{"compound": "WMoGeSi3", "space_group": "Amm2", "system": "(010) slab, slab thickness = 6.8 Å", "method": "PBE+rVV10L", "calculated band gap [eV]": 0.00}
{"compound": "ScIn2Cu3O6", "space_group": "C2/m", "system": "(010) slab, slab thickness = 14.8 Å", "method": "r2SCAN meta-GGA", "surface energy [J/m²]": 1.07}
{"compound": "PbSb2O6-type CaSb2O6", "system": "(11-20) slab, slab thickness = 10.5 Å", "method": "PBE+D3", "ionization potential [eV]": 7.17}
{"compound": "In3Al2P5", "space_group": "R3m", "method": "PET-MAD-S 1.6 (machine-learned potential)", "shear modulus (Hill average) [GPa]": 36.35, "Young's modulus (Hill average) [GPa]": 93.07, "elastic constant C11 [GPa]": 125.7, "elastic constant C12 [GPa]": 47.30, "elastic constant C13 [GPa]": 36.96, "elastic constant C33 [GPa]": 141.7}
{"compound": "InGaAl4N6", "space_group": "Cm", "method": "DFT (PBEsol)", "static permittivity": 9.7}
{"compound": "SrZn2Cu3", "space_group": "P6/mmm", "method": "PET-OMAD-S (machine-learned potential)", "shear modulus (Hill average) [GPa]": 33.72, "Young's modulus (Hill average) [GPa]": 88.47, "elastic constant C11 [GPa]": 109.9, "elastic constant C12 [GPa]": 52.15, "elastic constant C13 [GPa]": 60.57, "elastic constant C33 [GPa]": 148.9}
{"compound": "InGaSb2", "space_group": "P3m1", "system": "(11-20) surface, 6.7 Å film", "method": "HSEsol", "electron affinity [eV]": 4.35}
{"compound": "NbMoCN", "space_group": "P3m1", "system": "Hf_Nb, sublattice concentration 1/9", "method": "DFT (PBE)", "lattice constant a [Å]": 2.942, "lattice constant c [Å]": 5.781, "mean distance from the doped site to its 6 nearest neighbours [Å]": 2.274, "change in volume per atom [%]": 0.692}
{"compound": "Na2LiGa3S3Se3", "space_group": "P31m", "system": "(10-10) slab, slab thickness = 16.7 Å", "method": "HSE06@PBE", "remark": "doubtful: the cells may differ in a second way, such as a distortion that only some of them made, so their differences needn't come from the stated change", "calculated band gap [eV]": 2.70}
{"compound": "Y2Ni2Ge", "system": "(100)-oriented film, approximately 8 Å thick, indexed in the ordered unit cell, with Co on the outermost Ni sites", "method": "DFT (PBEsol)", "mean distance to the nearest neighbour [Å]": 2.515, "height between the outermost atoms [Å]": 6.239, "distance from a replaced site to the nearest atom of the rest of the film [Å]": 2.350}
{"compound": "HfZr2CN2", "space_group": "P3m1", "system": "neutral Hf vacancy, 24-atom cell, from the pure elements", "method": "rev-vdW-DF2", "remark": "doubtful: it includes the strain energy of another functional's geometry", "defect formation energy [eV]": 5.79}
{"compound": "LaMn2Si2", "space_group": "I4/mmm", "method": "DFT-LDA", "net moment [μB per atom]": 0.72, "lab value": "net moment = 0.688 μB/atom (give or take 0.08, the ferromagnetic component of a canted order, at 3 K, by neutron diffraction, on a powder)"}
{"compound": "MgZnO2", "space_group": "P-4m2", "method": "DFT (PBE)", "bulk modulus [GPa]": 122}
{"compound": "SnSiGe2", "space_group": "Pmm2", "system": "As_Ge (site 4 of 6), 16.7% As doping", "method": "r2SCAN meta-GGA", "calculated gap between filled and empty levels [eV]": 0.000}
{"compound": "beta-Si3N4", "space_group": "P63/m", "system": "(0001) surface, 4.4 Å film", "method": "r2SCAN+D3(BJ)", "surface energy [J/m²]": 3.39, "lab value": "Si3N4 (phase not stated): mean surface energy = 1.8 J/m² (clean powder)"}
{"compound": "Ag3Pt", "space_group": "Pm-3m", "system": "(111) slab, slab thickness = 6.9 Å", "method": "DFT (PBE)", "remark": "doubtful", "density of states within about 0.2 eV of the Fermi level [states/eV per atom]": 0.193}
{"compound": "Hf3Zr2N5", "space_group": "Immm", "system": "neutral N vacancy (site 3 of 3), 30-atom cell, from the pure elements", "method": "DFT (PBEsol)", "defect formation energy [eV]": 3.39}
{"compound": "LiAlO2", "space_group": "P41212", "system": "(001) surface, 9.4 Å film", "method": "PW91", "remark": "doubtful: it includes the strain energy of another functional's geometry", "surface energy [J/m²]": 1.80}
{"compound": "Hf4S4Te3Se", "system": "sheet", "method": "DFT (PBEsol)", "remark": "doubtful: the cell and its end members may not have kept one structure", "energy of mixing from HfSTe and HfSSe as such sheets [meV/atom]": 1.348}
{"compound": "Zn2GaAl3O8", "space_group": "P1", "system": "neutral Al-on-Zn antisite (site 2 of 2), 28-atom cell", "method": "DFT (PBEsol)", "mean outward shift of the defect site's first shell of neighbours [Å]": -0.150, "largest shift of a host atom [Å]": 0.166}
{"compound": "CdZnTe2", "space_group": "P3m1", "system": "(11-20) slab, slab thickness = 6.6 Å", "method": "DFT-LDA", "ionization potential [eV]": 5.68}
{"compound": "B1 TaC", "system": "P_C, sublattice concentration 1/16", "method": "DFT (PBEsol)", "lattice constant a [Å]": 4.481, "mean distance from the doped site to its 6 nearest neighbours [Å]": 2.406, "change in volume per atom [%]": 2.900}
{"compound": "InGa2As3", "space_group": "P3m1", "system": "neutral Ga vacancy (site 1 of 4), 36-atom cell, from the pure elements", "method": "DFT (PBEsol)", "remark": "doubtful: it includes the strain energy of another functional's geometry", "defect formation energy [eV]": 3.33}
{"compound": "InBr", "space_group": "Cmcm", "method": "HSE06 hybrid DFT", "calculated band gap [eV]": 1.11, "lab value": "band gap = 2.13 eV (single crystal, 2 K, wavelength-modulated absorption)"}
{"compound": "ScInGaAlSe6", "space_group": "R3", "method": "DFT (PBE)", "remark": "doubtful: it includes the strain energy of another functional's geometry", "energy of formation [eV per atom]": -0.80}
{"compound": "β-brass (CuZn)", "system": "(110) slab, slab thickness = 8.2 Å", "method": "DFT (PBEsol)", "density of states within about 0.2 eV of the Fermi level [states/eV per atom]": 0.342}
{"compound": "NiCu2", "space_group": "Immm", "system": "(010) slab, slab thickness = 9.0 Å", "method": "MEAM (force field)", "surface energy [J/m²]": 1.51}
{"compound": "Hf6ZrTiO16", "space_group": "Amm2", "method": "SevenNet-0 (machine-learned potential)", "volume [Å³ per atom]": 11.2}
{"compound": "monoclinic HfO2", "system": "(001) slab, slab thickness = 7.8 Å", "method": "DFT-LDA", "ionization potential [eV]": 7.54}
{"compound": "VNiSi", "space_group": "F-43m", "system": "neutral antisite vanadium on the Ni sublattice, cell size N_atoms = 24", "method": "WC", "remark": "doubtful", "density of states within about 0.4 eV of the Fermi level [states/eV per atom]": 0.702, "spin polarisation near the Fermi level [%]": 44.38}
{"compound": "MgZnSn2O6", "space_group": "R3", "system": "Zn_Sn^0 (site 2 of 2), cell size N_atoms = 40", "method": "DFT (PBEsol)", "mean outward shift of the defect site's first shell of neighbours [Å]": -0.005, "largest shift of a host atom [Å]": 0.091}
{"compound": "MgZnAl4S8", "space_group": "F-43m", "method": "DFT (PBE)", "energy of formation [eV per atom]": -1.11}